formula & space group & case & method & remark & electron band mass [m_0] & experiment \\
\hline
Li$_5$AgO$_4$ & C2/m, #12 & - & r²SCAN & - & 1.01 & - \\
monoclinic InGaAl₈As₄P₆ & Pm & biaxially strained by -1.5% in the (001) plane & TASK & doubtful & 0.33 & - \\
Ba$_2$TlPCl$_2$ & P$\bar{6}$m2, #187 & (0001)-plane biaxial strain: +1.5% & LDA & - & 0.30 & - \\
C$_{10}$H$_6$Te$_2$ & P$\bar{1}$, #2 & (001)-plane biaxial strain: -2.4% & r2SCAN+D3(BJ) & - & 1.52 & - \\
Hf$_2$SnSSe$_5$ & P3m1, #156 & (0001)-plane biaxial strain: +2% & HSE06+D3 & - & 0.46 & - \\
Bi$_2$O$_2$Se (bismuth oxyselenide) & I4/mmm, #139 & -2.4% [100] uniaxial strain, lateral dimensions fixed & GGA-PBEsol & - & 0.16 & unstrained Bi2O2Se (I4/mmm): electron mass 0.37 m_e (along c) \\
Te2Se & P63mc & -1.5% uniaxial strain along [0001] & TASK & - & 0.16 & - \\
Al2PbZrO6 & R3 & - & r²SCAN & - & 2.06 & - \\
Mg$_3$Cd$_2$HgTe$_6$ & Cm, #8 & - & LDA & - & 0.09 & - \\
Na$_2$ScCrO$_4$ & P2/m, #10 & - & HSE12s & - & 0.91 & - \\
skippenite (Bi2Se2Te) & R-3m & +3.6% uniaxial strain along [0001] & LDA & - & 0.13 & - \\
InAlPAs & P3m1 & -1.5% uniaxial strain along [1-100] & MGGAC & - & 0.40 & - \\
CO$_2$ (carbon dioxide) & P4$_2$/mnm, #136 & - & MS2 & - & 0.71 & - \\
Ga$_5$N$_3$O$_3$ & Pmm2, #25 & constrained to the Al$_5$N$_3$O$_3$ lattice & r²SCAN & - & 0.26 & - \\
HgAs$_2$ & Pna2$_1$, #33 & - & r²SCAN & - & 0.12 & - \\
3R-molybdenum(IV) selenide & R3m, #160 & +2% [0001] uniaxial strain, lateral dimensions fixed & vdW-DF-cx & - & 0.63 & MoSe2 (1H monolayer, P63/mmc): electron mass 0.8 m_e (monolayer, temperature dependence of Shubnikov-de Haas oscillation amplitude) \\